| crystal | space group | case | functional | calculated band gap [eV] | expt. |
|---|---|---|---|---|---|
| MgZnO2 | Cm | +2% biaxial strain in the (100) plane, other dimensions held | HSE06+D3(BJ)-ATM | 3.6 | MgZnO2 (alloy, P63mc): band gap = 4.5 eV (film) |
| Ga3PAs2 | Cc | +2.25% biaxial strain in the (010) plane | r2SCAN meta-GGA | 0.9 | - |
| YLaTe6 | - | two-dimensional (2D) nanosheet | rSCAN | 0.0 | - |
| Sn2PbBaO6 | P4/mmm, no. 123 | - | DFT (PBE) | 0.8 | - |
| Al3InN2As2 | P3m1 | P3m1 order with 22% unlike pairs | HSE06 hybrid DFT | 0.0 | - |
| Ni11Ge2Te4 | P4mm, no. 99 | biaxially strained by +2% in the (001) plane, cell otherwise fixed | rVV10 | 0.0 | - |
| HfSSe | R3m, no. 160 | ε_[1-100] = +1.2%, uniaxial | HSE06@PBE | 1.0 | - |
| hexagonal diamond Si | P63/mmc | - | TPSS | 0.6 | optical gap = 1.2 eV (4H, single crystal) |
| ordered Ga0.75In0.25N | Cm, no. 8 | - | r²SCAN+D3(BJ) | 1.2 | Ga0.75In0.25N (alloy, P63mc): band gap = 2.55 eV (film, 105 nm, 295 K, optical transmission) |
| Rb2PdBr4 | P4/mmm | on the lattice of K2PdBr4 | HSE06@PBE | 2.6 | - |
| CaPbZr2O6 | P4/mmm | - | DFT (PBE) | 3.0 | - |
| WTaSi4 | Cmmm, no. 65 | - | DFT (PBEsol) | 0.0 | - |
| rock-salt ZnO | - | - | GW (G₀W₀@PBE) | 2.3 | ZnO (wurtzite, P63mc): band gap = 3.37 eV |
| ordered Hf0.75Ti0.25N | Imm2, no. 44 | - | TPSS | 0.0 | - |
| spinel Ti2MgO4 | - | (001) in-plane biaxial strain of -1.6% | SCAN | 0.0 | - |
| InAlO3 | R3m | +1.6% uniaxial strain along [0001], other dimensions held | HSE06@PBE | 3.5 | - |
| Ru7Rh | Amm2 | +1.2% shear strain between [001] and [100] | r2SCAN meta-GGA | 0.0 | - |
| ordered GaP0.5As0.5 | P-4m2, no. 115 | at the lattice parameters of In2PAs | WC | 0.0 | unstrained GaP0.5As0.5 (alloy, F-43m): band gap = 2.05 eV |
| NbSi2C3 | P3m1 | - | rVV10 | 0.0 | - |
| C15 ZrZn2 | Fd-3m | at 7.5 GPa | DFT (PBEsol) | 0.0 | ZrZn2 (Fd-3m) at ambient pressure: band gap = 0 eV (a metal, no gap) |
| MgSrS2 | R-3m, no. 166 | ε_[11-20] = +2%, uniaxial | GW (G₀W₀@PBE) | 4.0 | - |
| ScGe2SbTe5 | P3m1, no. 156 | - | DFT-LDA | 0.4 | - |
| SrEuAsI | R3m, no. 160 | shear strain of +4.5% between the [1-100] and [0001] directions | HSEsol | 1.0 | - |
| LiLaW2Se8 | I-4 | - | HSE06@PBE | 1.2 | - |
| GeSi5 | I-4m2 | -1.5% biaxial strain in the (110) plane | mBJ | 1.0 | - |
| InLiTe2 | R3m, no. 160 | - | HSE06 hybrid DFT | 0.6 | InLiTe2 (tetragonal, I-42d): band gap = 1.5 eV (direct) |
| AlGa5P5As | Cm, no. 8 | pressure: 0.5 GPa | DFT (PBE) | 0.6 | - |
| NbNaO3 | R3c, no. 161 | - | PBE0@PBE | 5.4 | NbNaO3 (Pbcm): band gap = 3.48 eV |
| TiS | P63/mmc, no. 194 | biaxially strained by +2.25% in the (0001) plane, cell otherwise fixed | DFT (PBE) | 0.0 | - |
| InNaO2 | R-3m, no. 166 | ε_[11-20] = -1%, uniaxial | revPBE+D3(BJ) | 2.2 | unstrained InNaO2 (R-3m): band gap = 3.9 eV (powder) |
| VNiGe2Si2 | F222 | - | PW91 | 0.0 | - |
| HfGe2SiO8 | C2/m | on the lattice of HfTi2SiO8 | LDA+U | 1.9 | - |